Simulation summary

compound	symmetry	case	method	remark	result	expt.
monoclinic Cr3Te4	-	-	r²SCAN	-	DOS near E_F (about ±0.2 eV) 0.285 states/eV per atom; spin polarisation in the vicinity of the Fermi level 97.64 %; maximum local spin moment 3.543 μB	ordered moment 2.68 μB (monoclinic, single crystal, for Cr, 3 K, field-dependent magnetization M(H))
HfZrSe4	R-3m, No. 166	-	GGA-PBEsol	-	DOS near E_F (about ±0.2 eV) 0.359 states/eV per atom	-
MoSiC2	P3m1	-	r²SCAN	-	DOS near E_F (about ±0.2 eV) 0.285 states/eV per atom; mean Fermi velocity ⟨v_F⟩ 3.630 10⁵ m/s	-
(0001)-oriented Cu3Sn surface	P6_3/mmc, No. 194	film thickness 8.5 Å	WC	-	DOS near E_F (about ±0.2 eV) 0.283 states/eV per atom	-
CdZn	-	(11-20) film, about 9 Å thick	rSCAN	doubtful	DOS near E_F (about ±0.2 eV) 0.389 states/eV per atom	-
Rh	-	(311) film, about 11 Å thick, with Pt for the outermost Rh	r²SCAN	-	DOS near E_F (about ±0.2 eV) 1.295 states/eV per atom	-
(1 1 0)-oriented Li2AgSn surface	Fm-3m, No. 225	film thickness 8.9 Å	GGA-PBE	doubtful	DOS near E_F (about ±0.2 eV) 0.344 states/eV per atom	-
rock-salt YSb	Fm-3m	-	WC	-	DOS near E_F (about ±0.2 eV) 0.147 states/eV per atom	-
(0 1 0)-oriented TiPtSi2 surface	Pmn2_1, No. 31	film thickness 11.2 Å	WC	-	DOS near E_F (about ±0.2 eV) 0.755 states/eV per atom	-
TiCrN2	P4/mmm	(110) surface, 6.2 Å film	GGA-PBEsol	-	DOS near E_F (about ±0.2 eV) 0.510 states/eV per atom; spin polarisation in the vicinity of the Fermi level 42.77 %; maximum local spin moment 2.348 μB	-
(0 0 1)-oriented Tc surface	Fm-3m, No. 225	film thickness 3.9 Å	GGA-PBE	-	DOS near E_F (about ±0.2 eV) 1.283 states/eV per atom	-
Fe3Co	-	(010) film, about 8 Å thick ({110} on the underlying cubic axes)	r²SCAN	-	DOS near E_F (about ±0.2 eV) 0.669 states/eV per atom; spin polarisation in the vicinity of the Fermi level -59.56 %; maximum local spin moment 3.013 μB	-